DFT results

As measured, NaSi3BO8 (P-1) has a volume of 11.33 Å³/atom (diffraction).
Q: What does r²SCAN+rVV10 give for NaSi3BO8 in P-1?
A: The atomic volume is 11 Å³ per atom.